Relaxed structures from a DFT study of Ni on Ga's site in GaN (P63mc)

They can include metastable forms, forms that only their symmetry keeps from distorting, and reference structures, such as a clean host or a free molecule. Many lattices were held, and may come from another functional.

A supercell with the defect (35 Ga, 36 N and 1 Ni atoms, charge -1, net moment 2 μB), relaxed in r2SCAN:
72
Lattice="9.567 0 0 4.7835 8.2853 0 0 0 10.3854" pbc="T T T"
Ga 6.402 1.841 0.001
Ga 7.986 4.587 0.001
N 3.19 1.843 1.959
N 6.373 1.846 1.963
N 9.558 1.849 1.991
N 4.78 4.607 1.958
N 7.967 4.608 1.963
N 11.159 4.607 1.961
N 6.379 7.367 1.959
N 9.567 7.367 1.956
N 12.754 7.369 1.96
Ga 1.574 0.935 2.582
Ga 4.783 0.924 2.593
Ga 7.985 0.937 2.585
Ga 3.183 3.684 2.591
Ga 6.378 3.685 2.595
Ga 9.561 3.667 2.586
Ga 7.971 6.447 2.592
Ga 11.163 6.446 2.593
Ga 4.782 6.452 2.591
N 1.598 0.921 4.554
N 4.785 0.921 4.552
N 7.968 0.921 4.557
N 3.188 3.686 4.551
N 6.376 3.686 4.554
N 9.567 3.69 4.558
N 4.782 6.446 4.551
N 7.975 6.446 4.552
N 11.161 6.447 4.554
Ga 3.19 1.842 5.189
Ga 6.38 1.842 5.196
Ga 9.567 1.844 5.193
Ga 4.782 4.606 5.195
Ga 7.974 4.604 5.196
Ga 11.158 4.604 5.197
Ga 6.379 7.367 5.19
Ga 9.567 7.367 5.197
Ga 12.755 7.371 5.196
N 3.2 1.847 7.139
N 6.38 1.846 7.147
N 9.574 1.84 7.148
N 7.971 4.603 7.147
N 11.163 4.604 7.15
N 6.381 7.356 7.139
N 12.758 7.367 7.15
N 4.783 4.606 7.15
N 9.569 7.366 7.153
Ga 1.609 0.915 7.797
Ga 4.789 0.925 7.801
Ga 7.979 0.928 7.819
Ga 3.187 3.682 7.794
Ga 6.38 3.684 7.796
Ga 9.566 3.678 7.818
Ga 4.785 6.449 7.794
Ga 7.973 6.441 7.801
Ga 11.166 6.444 7.801
N 1.691 0.867 9.71
N 7.941 0.918 9.745
N 3.189 3.683 9.748
N 6.372 3.688 9.749
N 9.555 3.718 9.744
N 4.785 6.447 9.748
N 4.8 0.925 9.751
N 7.978 6.432 9.752
N 11.17 6.442 9.752
Ga 3.193 1.831 10.38
Ni 9.625 1.814 10.36
Ga 4.78 4.607 10.384
Ga 11.142 4.59 10.383
Ga 6.39 7.37 10.38
Ga 9.57 7.366 10.377
Ga 12.76 7.393 10.383

A supercell with the defect (95 Ga, 96 N and 1 Ni atoms, charge -1, net moment 2 μB), relaxed in r2SCAN:
192
Lattice="12.756 0 0 6.378 11.047 0 0 0 15.5782" pbc="T T T"
Ga 6.385 1.842 0.002
Ga 9.584 1.841 0
Ga 4.778 4.602 0
Ga 7.973 4.604 0.001
Ga 11.171 4.589 0
Ga 6.377 7.372 0
Ga 9.571 7.359 0.002
Ga 15.944 7.366 0.001
N 3.191 1.84 1.957
N 6.376 1.842 1.961
N 9.558 1.844 1.962
N 12.746 1.846 1.988
N 4.78 4.603 1.958
N 7.968 4.605 1.96
N 11.154 4.608 1.962
N 14.348 4.604 1.959
N 6.375 7.366 1.958
N 9.564 7.364 1.961
N 12.754 7.364 1.957
N 15.943 7.365 1.96
N 7.974 10.124 1.957
N 11.161 10.126 1.956
N 14.349 10.127 1.957
N 17.536 10.127 1.959
Ga 1.573 0.932 2.576
Ga 4.779 0.921 2.593
Ga 7.973 0.923 2.595
Ga 11.172 0.934 2.579
Ga 3.181 3.679 2.59
Ga 6.375 3.683 2.595
Ga 9.567 3.681 2.594
Ga 12.749 3.664 2.579
Ga 4.781 6.445 2.594
Ga 7.97 6.445 2.595
Ga 11.159 6.441 2.595
Ga 14.348 6.439 2.592
Ga 6.376 9.213 2.59
Ga 9.563 9.208 2.593
Ga 12.755 9.205 2.592
Ga 15.947 9.209 2.592
N 1.598 0.92 4.552
N 4.784 0.921 4.554
N 7.97 0.921 4.555
N 11.155 0.919 4.556
N 3.189 3.684 4.552
N 6.377 3.684 4.554
N 9.565 3.685 4.556
N 12.755 3.69 4.556
N 4.783 6.445 4.553
N 7.971 6.446 4.554
N 11.161 6.447 4.555
N 14.351 6.446 4.553
N 6.378 9.207 4.552
N 9.568 9.206 4.554
N 12.756 9.207 4.552
N 15.944 9.206 4.553
Ga 3.186 1.841 5.187
Ga 6.377 1.842 5.191
Ga 9.568 1.841 5.19
Ga 12.754 1.843 5.176
Ga 4.781 4.604 5.19
Ga 7.972 4.604 5.191
Ga 11.163 4.604 5.19
Ga 14.347 4.603 5.188
Ga 6.377 7.368 5.19
Ga 9.567 7.366 5.191
Ga 12.756 7.365 5.191
Ga 15.944 7.366 5.191
Ga 7.972 10.131 5.187
Ga 11.162 10.127 5.19
Ga 14.351 10.127 5.191
Ga 17.538 10.131 5.188
N 3.189 1.841 7.147
N 6.377 1.841 7.149
N 9.565 1.841 7.149
N 12.755 1.841 7.142
N 4.783 4.603 7.148
N 7.97 4.603 7.149
N 11.159 4.603 7.149
N 14.35 4.603 7.148
N 6.376 7.364 7.148
N 9.566 7.364 7.149
N 12.755 7.365 7.149
N 15.944 7.364 7.149
N 7.972 10.125 7.147
N 11.162 10.125 7.148
N 14.349 10.126 7.149
N 17.538 10.125 7.148
Ga 1.592 0.921 7.785
Ga 4.783 0.92 7.787
Ga 7.972 0.92 7.789
Ga 11.163 0.922 7.786
Ga 3.187 3.682 7.787
Ga 6.377 3.682 7.789
Ga 9.566 3.682 7.789
Ga 12.755 3.68 7.786
Ga 4.782 6.444 7.789
Ga 7.971 6.444 7.789
Ga 11.161 6.443 7.789
Ga 14.35 6.443 7.79
Ga 6.376 9.206 7.787
Ga 9.566 9.206 7.787
Ga 12.756 9.205 7.791
Ga 15.945 9.206 7.79
N 1.596 0.92 9.74
N 4.787 0.92 9.742
N 7.974 0.92 9.744
N 11.164 0.922 9.741
N 3.19 3.684 9.741
N 6.379 3.683 9.745
N 9.567 3.683 9.743
N 12.757 3.681 9.741
N 4.784 6.445 9.745
N 7.973 6.445 9.745
N 11.163 6.444 9.744
N 14.352 6.444 9.745
N 6.378 9.205 9.741
N 9.571 9.205 9.742
N 12.758 9.206 9.747
N 15.946 9.206 9.745
Ga 3.191 1.842 10.383
Ga 6.38 1.841 10.388
Ga 9.571 1.842 10.389
Ga 12.758 1.841 10.395
Ga 4.783 4.603 10.388
Ga 7.974 4.603 10.388
Ga 11.164 4.601 10.389
Ga 14.35 4.601 10.389
Ga 6.379 7.367 10.388
Ga 9.569 7.364 10.388
Ga 12.757 7.364 10.39
Ga 15.945 7.365 10.389
Ga 7.974 10.126 10.383
Ga 11.163 10.127 10.389
Ga 14.353 10.127 10.39
Ga 17.542 10.13 10.389
N 3.198 1.843 12.33
N 6.381 1.841 12.341
N 9.567 1.843 12.337
N 12.762 1.837 12.343
N 4.783 4.603 12.342
N 7.971 4.603 12.342
N 11.159 4.6 12.337
N 14.35 4.6 12.339
N 6.377 7.364 12.342
N 9.568 7.361 12.341
N 12.756 7.362 12.344
N 15.944 7.364 12.343
N 7.974 10.116 12.33
N 11.162 10.125 12.343
N 14.352 10.126 12.344
N 17.541 10.127 12.339
Ga 1.607 0.912 12.993
Ga 4.784 0.921 12.988
Ga 7.978 0.923 12.99
Ga 11.165 0.925 13.012
Ga 3.185 3.678 12.985
Ga 6.377 3.681 12.985
Ga 9.569 3.68 12.987
Ga 12.753 3.676 13.012
Ga 4.783 6.444 12.985
Ga 7.972 6.444 12.985
Ga 11.161 6.437 12.99
Ga 14.35 6.438 12.989
Ga 6.379 9.21 12.985
Ga 9.566 9.203 12.988
Ga 12.757 9.204 12.987
Ga 15.95 9.208 12.989
N 1.693 0.865 14.905
N 4.807 0.921 14.94
N 7.969 0.924 14.942
N 11.12 0.916 14.936
N 3.19 3.681 14.939
N 6.376 3.686 14.941
N 9.559 3.688 14.94
N 12.741 3.722 14.936
N 4.785 6.444 14.94
N 7.97 6.445 14.941
N 11.157 6.447 14.942
N 14.356 6.445 14.942
N 6.381 9.207 14.939
N 9.579 9.186 14.94
N 12.761 9.204 14.941
N 15.948 9.202 14.942
Ga 3.192 1.83 15.573
Ni 12.807 1.813 15.55
Ga 14.33 4.586 15.575
Ga 12.756 7.359 15.575
Ga 7.984 10.13 15.573
Ga 11.163 10.127 15.573
Ga 14.357 10.131 15.575
Ga 17.545 10.154 15.575

A supercell with the defect (35 Ga, 36 N and 1 Ni atoms, charge -1, net moment 2 μB), relaxed in HSE06 with r2SCAN's correction to the forces for the k-mesh:
72
Lattice="9.5511 0 0 4.7755 8.2715 0 0 0 10.3603" pbc="T T T"
N 9.547 7.35 1.95
N 3.181 1.836 1.954
N 6.359 1.839 1.958
N 9.538 1.842 1.999
N 4.769 4.595 1.953
N 7.951 4.596 1.958
N 11.137 4.595 1.955
N 6.365 7.351 1.953
N 12.729 7.352 1.955
Ga 1.569 0.93 2.577
Ga 4.772 0.918 2.584
Ga 7.967 0.931 2.58
Ga 3.175 3.674 2.582
Ga 6.364 3.675 2.585
Ga 9.543 3.658 2.58
Ga 4.77 6.437 2.582
Ga 7.955 6.432 2.584
Ga 11.141 6.431 2.583
N 1.598 0.919 4.545
N 4.779 0.92 4.54
N 7.956 0.919 4.549
N 3.186 3.681 4.538
N 6.367 3.68 4.542
N 9.553 3.685 4.549
N 4.776 6.436 4.539
N 7.964 6.436 4.54
N 11.144 6.436 4.542
Ga 3.187 1.84 5.175
Ga 6.37 1.84 5.181
Ga 9.553 1.841 5.179
Ga 4.776 4.599 5.179
Ga 7.963 4.597 5.181
Ga 11.142 4.597 5.181
Ga 6.37 7.355 5.175
Ga 9.553 7.355 5.182
Ga 12.735 7.358 5.181
N 3.192 1.84 7.12
N 6.365 1.839 7.128
N 9.555 1.832 7.132
N 4.772 4.594 7.132
N 7.954 4.591 7.128
N 11.142 4.593 7.13
N 6.367 7.34 7.121
N 9.549 7.349 7.135
N 12.733 7.348 7.13
Ga 1.604 0.91 7.776
Ga 4.777 0.92 7.78
Ga 7.959 0.921 7.794
Ga 3.179 3.673 7.773
Ga 6.366 3.674 7.775
Ga 9.548 3.669 7.794
Ga 4.774 6.435 7.773
Ga 7.956 6.426 7.78
Ga 11.144 6.429 7.779
N 1.699 0.865 9.682
N 4.792 0.924 9.726
N 7.917 0.91 9.714
N 3.187 3.678 9.724
N 6.363 3.682 9.725
N 9.543 3.72 9.714
N 4.779 6.438 9.724
N 7.967 6.421 9.727
N 11.152 6.431 9.727
Ni 9.591 1.812 10.339
Ga 9.555 7.354 10.349
Ga 3.19 1.829 10.352
Ga 6.389 1.837 10.358
Ga 4.774 4.601 10.356
Ga 7.975 4.58 10.358
Ga 11.125 4.584 10.354
Ga 6.383 7.359 10.352
Ga 12.736 7.378 10.354

A supercell with the defect (35 Ga, 36 N and 1 Ni atoms, charge -1, net moment 2 μB), relaxed in PBEsol with r2SCAN's correction to the forces for the k-mesh:
72
Lattice="9.5416 0 0 4.7708 8.2633 0 0 0 10.3637" pbc="T T T"
Ga 6.387 1.839 0
Ga 7.965 4.573 0
N 9.538 7.343 1.95
N 3.179 1.834 1.953
N 6.352 1.837 1.956
N 9.531 1.838 1.967
N 4.764 4.59 1.953
N 7.942 4.591 1.956
N 11.126 4.59 1.954
N 6.358 7.341 1.953
N 12.716 7.344 1.954
Ga 1.567 0.927 2.569
Ga 4.767 0.917 2.586
Ga 7.96 0.93 2.574
Ga 3.171 3.669 2.585
Ga 6.357 3.671 2.588
Ga 9.532 3.653 2.574
Ga 4.765 6.43 2.585
Ga 7.947 6.425 2.586
Ga 11.129 6.424 2.586
N 1.596 0.919 4.538
N 4.775 0.919 4.541
N 7.951 0.92 4.542
N 3.182 3.677 4.54
N 6.361 3.677 4.543
N 9.544 3.679 4.542
N 4.772 6.43 4.54
N 7.956 6.43 4.541
N 11.134 6.43 4.542
Ga 3.182 1.838 5.178
Ga 6.366 1.838 5.184
Ga 9.544 1.839 5.179
Ga 4.771 4.595 5.183
Ga 7.956 4.592 5.184
Ga 11.13 4.592 5.184
Ga 6.364 7.349 5.178
Ga 9.544 7.348 5.186
Ga 12.723 7.352 5.184
N 3.185 1.837 7.124
N 6.36 1.836 7.131
N 9.545 1.83 7.128
N 4.766 4.589 7.134
N 7.947 4.585 7.131
N 11.128 4.587 7.133
N 6.359 7.334 7.124
N 9.54 7.342 7.136
N 12.72 7.344 7.133
Ga 1.597 0.91 7.787
Ga 4.771 0.919 7.785
Ga 7.956 0.922 7.801
Ga 3.175 3.668 7.777
Ga 6.359 3.67 7.779
Ga 9.537 3.66 7.801
Ga 4.769 6.428 7.777
Ga 7.948 6.42 7.785
Ga 11.132 6.423 7.784
N 1.675 0.873 9.698
N 4.787 0.924 9.729
N 7.929 0.922 9.726
N 3.183 3.674 9.725
N 6.356 3.68 9.727
N 9.53 3.697 9.726
N 4.775 6.431 9.725
N 7.958 6.416 9.729
N 11.143 6.425 9.731
Ni 9.596 1.809 10.339
Ga 3.181 1.829 10.359
Ga 4.769 4.596 10.361
Ga 11.114 4.574 10.361
Ga 9.546 7.347 10.354
Ga 6.371 7.355 10.359
Ga 12.731 7.375 10.361
